Calculated properties

| crystal | symmetry | case | theory | remark | result | measured |
|---|---|---|---|---|---|---|
| ReSTe | P6$_3$mc | - | rev-vdW-DF2 | - | density of states within about 0.2 eV of the Fermi level 0.810 states/eV per atom; shear modulus (Hill average) 27.35 GPa; Young's modulus (Hill average) 69.35 GPa; elastic constant C11 127.6 GPa; elastic constant C12 27.14 GPa; elastic constant C13 29.50 GPa | - |
| TaNbCo$_3$Cu | R3m | - | PBEsol | - | formation energy -0.12 eV/atom | - |
| Mo$_2$PtCo$_5$ | Amm2 | - | revTPSS | - | magnetic moment 0.38 μB/atom | - |
| PtNi$_7$ | Cmmm | +1.6% biaxial strain in the (001) plane | PBEsol | - | lattice constant a 5.088 Å; lattice constant b 10.16 Å; lattice constant c 3.457 Å; density 11.27 g/cm³; mean distance to the nearest neighbour 2.464 Å; shortest distance from Ni to its first shell of neighbours 2.447 Å | - |
| Lu$_4$CS$_3$ | Cmmm | - | v2-sregTM | - | density of states within about 0.2 eV of the Fermi level 0.257 states/eV per atom | - |
| wurtz-kesterite Li$_2$ZnSnS$_4$ | - | - | PBEsol | - | hole mass (harmonic mean over directions) 0.718 m_e | - |
| CoNiGeSi | Pm | -0.5% biaxial strain in the (001) plane | PBEsol | - | volume 12.2 Å³/atom | - |
| SiP | C2/m | - | CAM-B3LYP | doubtful: differences from other cells or methods may come from unequal k-meshes, smearings or other settings | calculated smallest direct gap 4.729 eV | SiP (Cmc21): band gap = 1.71 eV |
| CsLiHgF$_6$ | P$\bar{3}$1c | - | PET-MAD-S 1.6 (machine-learned potential) | - | bulk modulus 26 GPa | - |
| Co$_3$PO$_7$ | R3m | - | r²SCAN | not the ground state | magnetic moment 0.96 μB/atom | - |
| MoIrCo$_6$ | P4/mmm | - | r²SCAN | - | density of states within about 0.2 eV of the Fermi level 1.033 states/eV per atom; spin polarisation near the Fermi level -31.83 %; largest spin moment on one atom 1.900 μB | - |
| ReW3O12 | Im-3m | on the lattice of U3ReO12 | PBEsol+U | - | density of states within about 0.4 eV of the Fermi level 0.163 states/eV per atom | - |
| TaWMo$_3$ | Cm | -3.6% biaxial strain in the (001) plane, other dimensions held | MACE-MPA-0 (machine-learned potential) | - | energy relative to the unstrained cell 106.6 meV/atom; mean in-plane stress, positive in tension -32.35 GPa | - |
| CuPt-ordered InAs$_{0.5}$Sb$_{0.5}$ | R3m | at 6 GPa | rMS-RPBEl | - | volume 29.2 Å³/atom | - |
| RbTiPO5 | Pna21 | at 2.5 GPa | DD-r2SCANH | - | calculated smallest direct gap 6.038 eV | RbTiPO5 (Pna21) at ambient pressure: optical gap = 3.22 eV (along c, polarized transmission) |
| ZrTe | P6$_3$mc | - | PET-OMAD-S (machine-learned potential) | - | formation energy -0.35 eV/atom | - |
| HfZr3Sb2P2 | P3m1 | - | PBEsol | - | lowest optical phonon at the zone centre (negative if imaginary) 89.36 cm⁻¹ | - |
| ordered Rb$_{0.5}$K$_{0.5}$CuC$_2$ | P$\bar{4}$m2 | - | HSE06 | doubtful: two programs disagree under PBEsol | lattice constant c 8.167 Å | - |
| RhGa$_2$O$_6$ | Pnnm | - | PET-OMat-S (machine-learned potential) | - | lowest optical phonon at the zone centre (negative if imaginary) 79.36 cm⁻¹ | - |
| Ba$_2$MgS$_3$ | P$\bar{3}$m1 | - | PBEsol | - | elastic Debye temperature 260.8 K | - |
| LiAlSe2 | I-42d | - | PBEsol | - | static dielectric constant 7.4 | - |
| Ti$_5$In$_4$ | I4/mmm | - | BEEF-vdW | - | calculated band gap 0.00 eV | - |
| YWAs$_3$ | P2$_1$/m | - | PBEsol | - | volume 29.3 Å³/atom | - |
| AgGaSe2O8 | C2/m | +1.2% uniaxial strain along [001] | LDA | - | electron effective mass 0.40 m_e | - |